{"formula": "Bi2CdS4", "sg": "C2/m", "case": "lattice parameters and atomic positions from r2SCAN+rVV10", "xc": "r2SCAN0", "calculated Eg [eV]": 2.8}
{"formula": "wurtzite CdS", "sg": "P63mc", "xc": "r2SCAN0", "calculated Eg [eV]": 3.1, "experiment": "band gap = 2.4 eV (bulk)"}
{"formula": "CoNb2O6", "sg": "Pbcn", "xc": "r2SCAN+D4", "calculated Eg [eV]": 1.4}
{"formula": "LaVI5O16", "sg": "P21/c", "xc": "r2SCANh", "calculated Eg [eV]": 2.9}
{"formula": "ReCl3", "sg": "R-3m", "xc": "r2SCANh", "calculated Eg [eV]": 1.6}
{"formula": "half-Heusler LiZnN", "case": "r2SCAN-optimized structure", "xc": "PBEsol with ACBN0's U's", "calculated Eg [eV]": 2.3, "experiment": "band gap = 1.91 eV (at an unstated temperature)"}
{"formula": "Cs2Cd3Te4", "sg": "Ibam", "xc": "HSEsol", "calculated Eg [eV]": 2.4, "experiment": "band gap = 2.45 eV (single crystal, direct, undoped)"}
{"formula": "ZrSeS", "sg": "P3m1", "case": "on the r2SCAN+rVV10 structure", "xc": "HISS", "calculated Eg [eV]": 1.7, "experiment": "ZrSeS (P-3m1): band gap = 1.46 eV (single crystal, n-type, approximate)"}
{"formula": "marokite (CaMn2O4)", "xc": "HSEsol", "calculated Eg [eV]": 3.8}
{"formula": "Tl4CdI6", "sg": "P4/mnc", "case": "on the r2SCAN+rVV10 structure", "xc": "an optimally tuned hybrid with spin-orbit coupling", "calculated Eg [eV]": 2.8, "experiment": "band gap = 2.8 eV (direct)"}
{"formula": "szomolnokite (FeSO4·H2O)", "sg": "C2/c", "xc": "B3LYP", "calculated Eg [eV]": 4.2}
{"formula": "BaSm2ZnO5", "sg": "Pnma", "xc": "HSEsol", "remark": "4f levels left out", "calculated Eg [eV]": 4.5}
{"formula": "alpha-FeP4", "case": "r2SCAN-optimized structure", "xc": "HSE06", "calculated Eg [eV]": 2.0, "experiment": "band gap = 0.32 eV (monoclinic, 300 K, thermal gap, twice the resistivity activation energy, resistivity vs temperature)"}
{"formula": "sillenite Bi12SiO20", "case": "r2SCAN-optimized structure", "xc": "QSGW with the vertex", "calculated Eg [eV]": 4.5, "experiment": "band gap = 3.25 eV (sillenite, single crystal)"}
{"formula": "IrS2", "sg": "Pnma", "xc": "vdW-DF-cx", "calculated Eg [eV]": 0.5, "experiment": "optical gap = 0.9 eV (orthorhombic, polycrystal, p-type)"}
{"formula": "M'-YTaO4", "sg": "P2/c", "case": "r2SCAN-optimized structure", "xc": "G0W0@r2SCAN", "calculated Eg [eV]": 6.3, "experiment": "optical gap = 5.1 eV (at an unstated temperature, from absorption and luminescence, on a powder)"}
{"formula": "Na2CdSnS4", "sg": "C2", "case": "lattice parameters and atomic positions from r2SCAN+rVV10", "xc": "B3LYP", "calculated Eg [eV]": 3.2}
{"formula": "PtSe2", "sg": "P-3m1", "xc": "LAK", "calculated Eg [eV]": 0.7, "experiment": "PtSe2 (1T, P-3m1): band gap = 0.62 eV (film, bilayer, scanning tunneling spectroscopy)"}
{"formula": "K2Mo3O10", "sg": "C2/c", "xc": "PBE", "calculated Eg [eV]": 3.4}
{"formula": "CaTaO2N", "sg": "Pmc21", "xc": "PBE", "calculated Eg [eV]": 1.8, "experiment": "CaTaO2N (Pnma): optical gap = 2.48 eV (powder, 298 K, approximate absorption onset, UV-Vis reflectance)"}
{"formula": "Rb3Sb2Br9", "sg": "P-3m1", "xc": "r²SCAN", "calculated Eg [eV]": 2.1, "experiment": "optical gap = 2.48 eV (at an unstated temperature)"}
{"formula": "ZrW2O8", "sg": "P213", "case": "on the r2SCAN structure", "xc": "G0W0@r2SCAN, plus r2SCAN's shift by spin-orbit coupling", "calculated Eg [eV]": 6.0, "experiment": "optical gap = 4.0 eV (at an unstated temperature)"}
{"formula": "CoF2", "sg": "P42/mnm", "xc": "B3LYP", "calculated Eg [eV]": 4.8}
{"formula": "wolframite-type MgWO4", "sg": "P2/c", "xc": "HSE06", "calculated Eg [eV]": 5.0, "experiment": "band gap = 4.06 eV (wolframite, monoclinic)"}